NiNdGe$_3$ in Cmmm / r²SCAN / average volume per atom: 18.7 Å³ per atom
GaK$_3$I$_6$ in Cmc2$_1$ / r²SCAN / average volume per atom: 47.6 Å³ per atom
V$_6$HfLi$_2$N$_9$ in P6$_3$22 / r²SCAN / average volume per atom: 8.8 Å³ per atom
YOF in P2/c / r²SCAN / average volume per atom: 13.5 Å³ per atom; vs lab value: YOF (R-3m): volume 13.10 Å³/atom (diffraction)
PdZn$_2$O$_3$ in P-4m2 / r²SCAN / average volume per atom: 12.1 Å³ per atom
Pd$_3$NiSi$_4$ in P2$_1$/m / r²SCAN / average volume per atom: 14.1 Å³ per atom
Au3NbTe3Se in R3m / r²SCAN+rVV10 / average volume per atom: 29.1 Å³ per atom
FeMn$_8$Ge$_7$N$_{16}$ in P-4 / r²SCAN / average volume per atom: 11.7 Å³ per atom
ScCa$_4$N$_3$ in R-3m / r²SCAN / average volume per atom: 19.9 Å³ per atom
Si13Se2 in P-4m2 / r²SCAN+rVV10 / average volume per atom: 21.2 Å³ per atom
InDyI$_3$Br in P2$_1$/c / r²SCAN+rVV10 / average volume per atom: 42.7 Å³ per atom
Ni$_4$ZrScB$_4$C$_2$ in P4/mmm / r²SCAN / average volume per atom: 10.0 Å³ per atom
TiCdAl38Sb40 in P-4 / r²SCAN+rVV10 / average volume per atom: 29.4 Å³ per atom
Be$_3$IrMn$_2$ in P6$_3$/mmc / r²SCAN / average volume per atom: 11.2 Å³ per atom
MnSr$_8$Ge in P4/nmm / r²SCAN / average volume per atom: 47.3 Å³ per atom
Al$_2$GaMnSb$_3$Se in R3m / HSE06 / average volume per atom: 28.5 Å³ per atom
Ba9Zr8SnO27 in P-31m / r²SCAN / average volume per atom: 14.8 Å³ per atom
Ta$_3$Ti$_3$C$_4$N$_2$ in P-3m1 / r²SCAN / average volume per atom: 10.4 Å³ per atom
Hg$_3$Cs$_2$Sb in Fmmm / r²SCAN / average volume per atom: 40.7 Å³ per atom
KSr2Hg2V3O12 in I41/acd / r²SCAN / average volume per atom: 14.5 Å³ per atom
ZnInGaGeAs4 in I-4 / HSE06 / average volume per atom: 24.1 Å³ per atom
CuCo$_3$ in Pm-3m / r²SCAN / average volume per atom: 11.0 Å³ per atom
Pb$_3$Sr$_2$Si$_3$O$_{11}$ in P-6 / r²SCAN / average volume per atom: 16.0 Å³ per atom
ZnCoLi$_2$H$_6$ in Fm-3m / PBEsol / average volume per atom: 7.4 Å³ per atom